Compound  Symmetry  System  experimental value  Theory  Remark  Result
Al2Ru4NbTi  R-3m  Zn_Al, doped with 25% zinc  -  LDA  doubtful  electronic DOS in a window of about ±0.4 eV centered on the Fermi energy 0.574 states/eV per atom
WBa2TeO8  I-4  -  -  MACE-MPA-0 (machine-learned potential)  -  compression modulus 58 GPa
WHfS2Te2  P3m1  -  -  r2SCAN  -  electronic DOS in a window of about ±0.4 eV centered on the Fermi energy 0.369 states/eV per atom
GeS  R3m  -  GeS (Pnma): band gap = 1.65 eV  HSE06@PBE  -  calculated band gap 0.6 eV
wurtzite AlN  -  -  volume = 10.43 Å³/atom (diffraction)  SevenNet-0+D3(BJ) (machine-learned potential)  -  average volume per atom 10 Å³/atom
ordered MoS1.5Se0.5  P3m1  neutral V_Mo (next to 6 S), calculated in a cell of 24 atoms  -  PBE+D3(BJ)  doubtful: the moment doesn't fit the electron count, so bands are partly filled on this k-mesh  calculated electronic gap between occupied and empty levels 0.000 eV
WTaS4  Pmma  nanosheet, 2-layer slab  -  r2SCAN+SOC  -  work function φ 6.0 eV
cubic perovskite CsCdF3  Pm-3m  Ag substituting for Cd, 1 in 7  -  PBEsol  -  cell spin magnetic moment 1 μ_B; largest atomic spin magnetic moment 0.488 μ_B
Zn2Mg5O7  C2/m  neutral V_O (next to 4 Mg and 2 Zn), 42-atom supercell, elemental reference states  -  PBE  -  defect formation energy 5.3 eV
ordered CdSe0.25S0.75  P-43m  -  -  MACE-MPA-0 (machine-learned potential)  -  frequency of the highest optical mode at Γ in the computed cell 250.9 cm^-1; E_mix (ref. CdSe and CdS, both F-43m) 3.616 meV/atom
Fe2As (001)  P4/nmm  5.8 Å thick film  -  PBEsol  -  mean nearest-neighbour (NN) spacing 2.454 Å; film thickness measured between the outermost atomic centers 3.531 Å; shortest interatomic distance 2.425 Å
SnSe2  -  nanosheet  -  PBE  -  unit-cell edge length a 3.870 Å; z_max − z_min of the atomic positions 3.192 Å
B6P  R-3m  C_B (next to 5 B and 1 P), on 1 of 24 sublattice sites  -  vdW-DF  doubtful: it includes the strain energy of another functional's geometry  substitution energy 2.9 eV
Si3GeO8  P-4m2  -  -  PBE  -  mass per unit volume 2.163 g/cc; mean nearest-neighbour (NN) spacing 1.625 Å; unit-cell edge length a 5.359 Å; unit cell dimension c 7.617 Å; average distance from Si to its 4 nearest neighbors 1.618 Å; average distance from Ge to its 4 nearest neighbors 1.722 Å
NiPtGeSi (010)  Pmc21  17.7 Å thick film  -  PBEsol  -  work function φ 4.8 eV
ordered TaSi0.5Ge0.5  Imm2  Sb_Si, on 1 of 8 sublattice sites  -  r2SCAN  -  electronic DOS in a window of about ±0.4 eV centered on the Fermi energy 0.392 states/eV per atom
PdCoFe2 (110)  P4/mmm  3.9 Å thick film  -  PET-OMat-S (machine-learned potential)  -  surface energy σ 2.0 J/m2
CuSnO2  P4mm  nanosheet, 4-layer slab  -  PBE+D3(BJ)  -  energy of cleavage 0.4 J/m2
BP  -  slab cut parallel to the (110) plane, thickness ≈ 10 Å, N substituted for the outermost P  -  vdW-DF-cx  -  calculated smallest valence-to-conduction band gap at the same k-point 0.727 eV
ordered Hf0.5Zr0.5O2 (110)  I41/a  7.1 Å thick film  -  HSE06@PBE  -  calculated smallest valence-to-conduction band gap at the same k-point 5.615 eV
MgPbSe2  R-3m  -  -  PBE  doubtful  low-frequency dielectric constant 50
SnCu3 (0001)  P63/mmc  4.2 Å thick film  -  PET-MAD-S 1.6 (machine-learned potential)  -  surface energy σ 1.1 J/m2
Sn2GeSi  R3m  (11-20) surface, 8.6 Å film, hydrogen-capped  -  optB86b-vdW  -  ionization energy 4.7 eV
NbHfSi2O8  I-4m2  -  -  PBE  -  unit-cell edge length a 6.626 Å; unit cell dimension c 5.960 Å
cubic double perovskite OsNaBa2O6  -  neutral V_O, calculated in a cell of 30 atoms  -  WC  -  cell spin magnetic moment 4.777 μ_B; largest atomic spin magnetic moment 0.978 μ_B
Co3Si2 (11-20)  P-6m2  7.5 Å thick film  -  LDA  -  total magnetic moment per atom 0.3 μB/atom
ZrCs2PAs (100)  Immm  5.2 Å thick film  -  PBE  -  calculated band gap 0.0 eV
PbZnCdO4  Pmma  -  -  r2SCAN  -  enthalpy of formation -1.3 eV per atom
RuCuAl2  P4/mmm  (110) surface, 10.7 Å film  -  PBE  -  work function φ 4.7 eV
YLaO3 (11-20)  P3m1  7.6 Å thick film  -  PBE  -  ionization energy 4.2 eV
WIn  Pm-3m  -  -  PET-OMat-S (machine-learned potential)  -  average volume per atom 18 Å³/atom
HgZn2Te3  P3m1  (11-20) surface, 4.4 Å film  -  LDA  -  electron affinity χ 3.4 eV